Calculated properties

compound	space group	experimental value	functional	calculated band gap [eV]
orthorhombic strontium orthoplumbate	Pbam	optical gap = 1.75 eV (roughly, at room temperature, by diffuse reflectance, on a powder)	hybrid DFT (HSE06)	2.75